Simulation summary

With r2SCAN, we obtain for ScRhSb2 in P-3m1 an electrons per atom (filled shells, Sb 5p) of 3.5 and a band centre from the Fermi level (filled shells, Sb 5p) of -3.49 eV.

With r2SCAN, we obtain for CdGeO₃ in C2/c an elastic constant (C46) of 1.7 GPa.

With r2SCAN, we obtain for monoclinic Tm₂O₃ (remark: 4f levels left out) a gap slope with pressure of 9.5 meV/GPa, a calculated gap slope with log volume of -1.61 eV and a hydrostatic bulk modulus of 170 GPa. In the lab, it shows a bulk modulus of 169 GPa (powder, pressure-volume equation of state).

Calculations on FeHfSi in P6̄2m with r2SCAN yield a log moment slope with log volume of 2.06 and a hydrostatic bulk modulus of 156 GPa.

With r2SCAN+U, we obtain for YVSbO6 in Cc an energy above hull of 66 meV/atom, a density of 5.34 g/cm³ and a formation energy with spin-orbit coupling of -2.611 eV/atom.

With r2SCAN+U, we obtain for VOF₂ in P1 an effective density of valence states at 300 K of 4.5e+20 per cm³, a distance to the next valence band of its spin of 0.03 eV and a distance to the valence top of the other spin of 1.60 eV.

Calculations on RhSr₂O₄ in I4/mmm with r2SCAN yield an elastic constant (C11) of 248 GPa, an elastic constant (C12) of 117 GPa, an elastic constant (C13) of 70.6 GPa, an elastic constant (C33) of 257 GPa, an elastic constant (C44) of 64.4 GPa and an elastic constant (C66) of 59.3 GPa.

Calculations on Ti₂Se₃ in R3̄ with r2SCAN yield a states at the Fermi level of 0.51 per eV per atom.

Calculations on Ti3InO in Pm-3m with r2SCAN yield a log moment slope with log volume of 1.91 and a hydrostatic bulk modulus of 138 GPa.

With r2SCAN, we obtain for Tm3Pd4Ge4 in Immm a wavelength (dip in reflectance) of 480 nm and a reflectance (dip in reflectance) of 43 %.

With r2SCAN, we obtain for W₅V₄ in C2/m a plasma frequency of 5.80 eV, a rms Fermi velocity of 5.24 ×10⁵ m/s, a resistivity times mean free path of 8.63 ×10⁻¹⁶ Ω m², a lowest plasma frequency of 5.38 eV, a highest plasma frequency of 6.12 eV and a resistivity times mean free path along best axis of 7.94 ×10⁻¹⁶ Ω m².

Calculations on YZn3Al in I4mm with r2SCAN yield a unscreened plasma energy of free electrons of 6.15 eV, a least unscreened plasma energy over polarisations of 5.87 eV, a lowest plasmon of 13.21 eV, a sunlight absorbed by an opaque piece of 39 %, a daylight through a 10 nm film of 27 % and a width of hyperbolic range of 0.00 eV.

Calculations on AlGa₃Y₂ in Cm with r2SCAN yield a mean interband ε2 from 800 to 2500 nm of 31.

With r2SCAN+U, we obtain for CaFe2(P2O7)2 in P-1 an effective density of valence states at 300 K of 4.8e+20 per cm³, a distance to the next valence band of its spin of 0.07 eV and a distance to the valence top of the other spin of 0.04 eV.

With r2SCAN, we obtain for Hf₃S₄ in Cmmm a bulk modulus of 113 GPa.

Calculations on GaNiY₂ in P2₁/m with r2SCAN yield a unscreened plasma energy of free electrons of 2.71 eV, a least unscreened plasma energy over polarisations of 2.12 eV, a lowest plasmon of 13.65 eV, a plasmonic quality −ε1/ε2 at 633 nm of 0.23, a sunlight absorbed by an opaque piece of 42 % and a daylight through a 10 nm film of 31 %.

Calculations on SnGaPt₆ in I4̄2m with r2SCAN yield an interband ε2 (3 eV) of 17 and an interband ε2 (5 eV) of 7.6.

With r2SCAN+U+rVV10 shifted to the HSE06 gap, we obtain for TiOSCl₆ in P1̄ a refractive index at long wavelengths of 1.96, an electronic permittivity of 3.84, a refractive index at 589 nm of 2.04, a birefringence at long wavelengths of 0.205, a birefringence at 589 nm of 0.233 and a Abbe number of 15.

With r2SCAN, we obtain for ScRhB4 in Cmmm a wavelength (dip in reflectance) of 700 nm and a reflectance (dip in reflectance) of 40 %.

With r2SCAN+U, we obtain for VO₄Se in P2₁/c a field gradient Vzz (V) of 5.21 ×10²¹ V/m², a field gradient's asymmetry (V) of 0.11, a quadrupole coupling size (V) of 6.55 MHz, a highest NQR line (V) of 1.40 MHz, a field gradient Vzz (Se) of -35.0 ×10²¹ V/m² and a field gradient's asymmetry (Se) of 0.14.

With r2SCAN, we obtain for ScNiCeSe₃ in Cmcm a states at the Fermi level of 0.030 per eV per atom.

Calculations on AlRuNiMn in F4̄3m with r2SCAN yield a wavelength (dip in reflectance) of 430 nm and a reflectance (dip in reflectance) of 46 %.

With r2SCAN, we obtain for CaY5Mg4 in P4/mmm an energy of formation of -0.06 eV per atom.

With r2SCAN+rVV10, we obtain for CuCoMnTe3 in P21/m an electrons per atom (filled shells, Cu 3d) of 9.7, a band centre from the Fermi level (filled shells, Cu 3d) of -2.80 eV, an electrons per atom (filled shells, Co 3d) of 7.8, a band centre from the Fermi level (filled shells, Co 3d) of -2.79 eV, an electrons per atom (filled shells, Mn 3d) of 5.5 and a band centre from the Fermi level (filled shells, Mn 3d) of -3.16 eV.

Calculations on C₈H₁₆O₄ in I4 with r2SCAN+rVV10 yield a calculated least direct gap of 6.94 eV.

Calculations on Cr₄O₉P₂ in P2₁/c with r2SCAN+U yield a hole mass (at 13° from [10−1]) of 22 m_e and a hole mass (at 10° from [101]) of 47 m_e.

With r2SCAN, we obtain for SnCuF₆ in P1̄ a volume of 13.1 Å³ per atom. Experiment gives it a volume of 13.44 Å³/atom (diffraction).

Calculations on Li4MnI6F in F-43m with r2SCAN yield a Curie temperature of 206 K, a mean field temperature of 258 K, a Curie Weiss temperature of 258 K and a magnon bandwidth of 45 meV.

With r2SCAN, we obtain for Sc₃YNa₄Se₈ in R3̄m a field gradient Vzz (Y) of 0.84 ×10²¹ V/m², a field gradient's asymmetry (Y) of 0.00, a field gradient Vzz (Sc) of -0.32 ×10²¹ V/m², a field gradient's asymmetry (Sc) of 0.57, a quadrupole coupling size (Sc) of 1.68 MHz and a highest NQR line (Sc) of 0.348 MHz.

With r2SCAN, we obtain for SrNi6Ga12 in R-3m a field gradient Vzz (Sr) of -1.22 ×10²¹ V/m², a field gradient's asymmetry (Sr) of 0.00, a quadrupole coupling size (Sr) of 9.00 MHz, a highest NQR line (Sr) of 1.50 MHz, a field gradient Vzz (Ni) of -0.92 ×10²¹ V/m² and a field gradient's asymmetry (Ni) of 0.50.

Calculations on ZnFeSnO4 in P4122 with r2SCAN+U yield an energy of formation of -1.75 eV per atom.

With r2SCAN, we obtain for Ag3Zn2 in Fdd2 a resistivity times mean free path along worst axis of 13.1 ×10⁻¹⁶ Ω m².